Calculated properties

DFT (PBEsol) predicts that scandium indium aluminum nitride (Sc2InAl2N5) (space group No. 12) (-1% equibiaxial strain in (010)) has a volume of 10 Å³ per atom. PET-OMat-S (machine-learned potential) predicts that lanthanum bismuth sulfide (LaBiS3) (space group No. 156) has a volume of 27 Å³ per atom. DFT (PBE) predicts that LiAuCl2 (space group R-3m) has a volume of 20 Å³ per atom. PET-OMat-S (machine-learned potential) gives MnFe (space group P4/mmm) (-3% biaxial strain in the (100) plane) a volume of 11 Å³ per atom. MACE-MPA-0 (machine-learned potential) predicts that Fe5Co3B4 (space group Cm) has a volume of 9 Å³ per atom. Experimentally, unstrained BaTiO3 (Amm2) has a volume of 12.87 Å³/atom (diffraction). MACE-MPA-0 (machine-learned potential) predicts that orthorhombic BaTiO3 (+2.4% equibiaxial strain in (001)) has a volume of 14 Å³ per atom. DFT (PBEsol) gives Co2PtPd (space group Pmmm) (-1.5% biaxial strain in the (001) plane) a volume of 13 Å³ per atom. PBE+U gives lanthanum cobalt gallium oxide (La2CoGaO6) (space group No. 148) a volume of 12 Å³ per atom. DFT-LDA predicts that ZrTiPb2 (space group Pmma) has a volume of 21 Å³ per atom. PW91 gives ordered Sn0.75Si0.25O2 (space group No. 65) (+1% strain applied along the [001] axis) a volume of 12 Å³ per atom. MACE-MPA-0 (machine-learned potential) gives vanadium aluminum oxide (VAlO3) (space group No. 155) (+2% strain applied along the [11-20] axis) a volume of 10 Å³ per atom. Experimentally, CdS (P63mc) at ambient pressure has a volume of 25.12 Å³/atom (diffraction). rev-vdW-DF2 predicts that wurtzite CdS (space group No. 186) (under 4 GPa) has a volume of 25 Å³ per atom. DFT (PBEsol) gives TlCuI3 (space group P63/mmc) a volume of 32 Å³ per atom. MACE-MPA-0 (machine-learned potential) predicts that the Rh-Co-Pt compound RhCo2Pt3 (space group No. 123) (+0.5% strain applied along the [100] axis) has a volume of 14 Å³ per atom. PET-OMAD-S (machine-learned potential) predicts that tungsten molybdenum carbide (W5Mo2C7) (space group No. 8) has a volume of 10 Å³ per atom. Experimentally, GaP (F-43m) has a volume of 20.24 Å³/atom (diffraction). GFN1-xTB (tight binding) predicts that gallium phosphide (GaP) (space group No. 166) has a volume of 24 Å³ per atom.